Q: What does LDA give for Ti$_{3}$PbC (100) (#221)?
A: The specific surface energy is 1.77 J m⁻².

Task: estimate the r²SCAN result for Sr$_{2}$Rh$_{3}$Sb (#166).
Answer: total magnetic moment per atom 0.00 μ_B/atom

Task: estimate the r2SCAN+U result for CrSb$_{3}$(PO$_{4}$)$_{6}$ (#146).
Answer: phonon mean free path at 50% cumulative lattice thermal conductivity at 300 K (BTE, r2SCAN+U) 6.5 nm and Γ$_{4ph}$/Γ$_{total}$ of heat-carrying phonons at 300 K (r2SCAN+U, BTE) 26.8 %

Q: What does r2SCAN+rVV10 give for lithium metathiogermanate (Li$_{2}$GeS$_{3}$) (#9)?
A: The V/N is 20.0 Å^3/atom.

Task: estimate the G0W0@r2SCAN result for NiAs-type aluminum monophosphide.
Answer: τ$_{e}$ at 2 eV (G₀W₀) 13.7 fs, λ$_{IMFP}$ of electrons at an energy of 2 eV (G0W0) 11.2 nm, λ$_{IMFP}$ of electrons at an energy of 5 eV (G0W0) 4.1 nm, quasihole lifetime at 2 eV from one-shot GW 6.4 fs and hole IMFP at 2 eV (G0W0) 5.9 nm

Task: estimate the r²SCAN result for Ba2NiReO6 (Fm-3m) (remark: the magnetic order is undecided).
Answer: largest atomic magnetic moment 1.70 μB, magnetisation μ$_{0M}$ 0.27 T, absolute spin polarisation at the Fermi level 100 % and energy of the lowest non-ferromagnetic order relative to the ferromagnetic state 2 meV per magnetic atom
Measurements on it find a saturation moment per atom of 0.1 μB. Measurements on Ba2NiReO6 (six-layer hexagonal, P3m1) find an ordered moment of 1.6 μB (for Ni, along c, neutron powder diffraction).

Task: estimate the r2SCAN+rVV10 result for BaPtAs (P213).
Answer: V/N 25.4 Å^3/atom

Task: estimate the DD-RSH-CAM with spin-orbit coupling result for Pb15TiO17 (Pmm2).
Answer: theoretical bandgap 2.21 eV

Task: estimate the vdW-DF3-opt2 result for Sr$_{2}$RhCu (#194).
Answer: heat of formation -0.22 eV atom⁻¹

Q: What does r²SCAN give for cubic vacancy-ordered double perovskite rubidium hexaiodostannate(IV)?
A: The modulus of rigidity is 5 GPa and the Young's modulus is 14 GPa.

Q: What does r2SCAN+rVV10 give for Cs$_{4}$Sn$_{2}$Te$_{7}$ (#15)?
A: The bulk modulus is 12 GPa.

Q: What does the Bethe-Salpeter equation for an X-ray absorption spectrum (on r2SCAN's bands) give for CsPO$_{2}$S (#2) (remark: at one of S's 2 sites)?
A: The BSE absorption cross-section at the first S K-edge peak is 0.29 Mb.

Task: estimate the r²SCAN result for Cs$_{2}$HfTe$_{3}$ (#63).
Answer: density 5.02 g/cc, decomposition energy ΔE$_{d}$ (compound minus competing phases) -23 meV atom⁻¹ and E$_{coh}$ 3.67 eV atom⁻¹

Task: estimate the HSE result for Sr$_{3}$CrO$_{6}$ (#36).
Answer: theoretical bandgap 1.27 eV

Task: estimate the r²SCAN result for delafossite LuAgO$_{2}$.
Answer: κ$_{lat}$ along the a axis at 300 K from the phonon Boltzmann equation in r2SCAN 11.99 W/(m K), b-axis lattice thermal conductivity at 300 K from the Boltzmann transport equation with r2SCAN 11.99 W/(m K), κ$_{ph}$ ∥ c (300 K, BTE, r2SCAN) 14.96 W/(m K), phonon mean free path at which the normalized cumulative κ$_{L}$ reaches 0.5 (BTE with r2SCAN, T = 300 K) 59.8 nm, κ$_{L}$ (avg., isotopically pure, 300 K, r2SCAN-BTE) 13.04 W/(m K) and Γ$_{4ph}$/Γ$_{total}$ of heat-carrying phonons at 300 K (r2SCAN, BTE) 25.2 %

Q: What does r²SCAN give for Ca2FeAlPO3 (P4/nmm)?
A: The density is 3.93 g/cc, the decomposition energy ΔE$_{d}$ (compound minus competing phases) is -17 meV atom⁻¹, the E$_{coh}$ is 5.56 eV atom⁻¹ and the total DOS at the Fermi energy is 0.01 per eV per atom.

Q: What does r²SCAN give for Ag$_{2}$PdO$_{2}$ (#71)?
A: The V/N is 13.6 Å^3/atom.
Measurements on it find a volume of 13.56 Å³/atom (diffraction).

Q: What does HSEsol give for Ba$_{4}$PdO$_{6}$ (#167)?
A: The theoretical direct band gap is 2.99 eV, the theoretical electronic band gap E$_{g}$ with SOC included is 2.97 eV, the density is 6.78 g/cc and the decomposition energy ΔE$_{d}$ (compound minus competing phases) is -12 meV atom⁻¹.

Task: estimate the G0W0@r2SCAN (with r2SCAN's spin-orbit coupling added) result for Ca$_{2}$HfO$_{4}$ (#55).
Answer: theoretical min. direct gap (G0W0, incl. SOC) 6.27 eV and theoretical E$_{g}$,dir − E$_{g}$ (G0W0+SOC) 0.00 eV

Task: estimate the G0W0@r2SCAN result for NdYCl$_{3}$ (#12) (start: r²SCAN) (remark: 4f levels left out).
Answer: minimum over k of E$_{c}$(k) − E$_{v}$(k) in r2SCAN-based G0W0 1.42 eV and ΔE$_{g}$ (direct minus fundamental, G0W0 from r²SCAN) 0.10 eV

Q: What does r2SCAN+rVV10 give for LaMg$_{2}$Bi$_{2}$ (#164)?
A: The heat of formation is -0.64 eV atom⁻¹.

Task: estimate the r²SCAN result for Li$_{5}$Mg$_{2}$Ag$_{5}$ (311) (#12).
Answer: specific surface energy 0.78 J m⁻²

Q: What does r²SCAN give for YHf$_{3}$N$_{4}$ (#65)?
A: The modulus of rigidity is 171 GPa and the Young's modulus is 418 GPa.

Q: What does r²SCAN give for Ti$_{4}$Ni$_{3}$Ga (#166)?
A: The heat of formation is -0.38 eV atom⁻¹.

Task: estimate the HSE result for Ga3AlN4 (Pm).
Answer: theoretical bandgap 3.69 eV
Experiment gives Ga3AlN4 (alloy, P63mc) a band gap of 3.95 eV (film, 106 nm, 300 K, spectroscopic ellipsometry).

Q: What does r2SCAN+rVV10 give for MgGa$_{2}$SiN$_{4}$ (#121)?
A: The modulus of rigidity is 111 GPa and the Young's modulus is 279 GPa.

Task: estimate the r²SCAN result for the (101) surface of TbB2C2 (P4/mbm).
Answer: specific surface energy 1.94 J m⁻²

Task: estimate the r2SCAN with independent particles and HSE06's gap result for rubidium lanthanum tungstate (RbLaW$_{2}$O$_{8}$) (#12).
Answer: V-number 32.0, polarization-dependent absorption edge shift 0.14 eV, IPA optical dielectric constant 4.03, maximum theoretical power conversion efficiency (PCE) of a solar absorber layer 500 nm thick 0.0 % and linear absorption coefficient at a wavelength of 589 nm 0.00 per μm

Q: What does r²SCAN give for the (100) face of germanium ditelluride (GeTe$_{2}$) (#122)?
A: The specific surface energy is 0.30 J m⁻².

Q: What does r2SCAN+rVV10 give for monoclinic MnSb2S4 (C2/m)?
A: The largest atomic magnetic moment is 4.31 μB, the magnetisation μ$_{0M}$ is 0.00 T and the energy of the lowest non-ferromagnetic order relative to the ferromagnetic state is -15 meV per magnetic atom.

Task: estimate the Boltzmann equation in r2SCAN+rVV10 result for Cd$_{3}$MnTe$_{4}$ (#25) (remark: without scattering by spins).
Answer: max/min LTC anisotropy at 300 K (DFT-r2SCAN + BTE) 1.21, lattice contribution to the thermal conductivity along the least conducting axis at 300 K, calculated by solving the BTE with the r²SCAN functional 3.46 W/(m K) and mean phonon thermal conductivity κ$_{ph}$ at 300 K calculated using r2SCAN with van der Waals corrections 3.72 W/(m K)

Task: estimate the r²SCAN result for κ-Zr$_{9}$Mo$_{4}$O$_{3}$ (21$\bar{3}$0).
Answer: specific surface energy 2.10 J m⁻²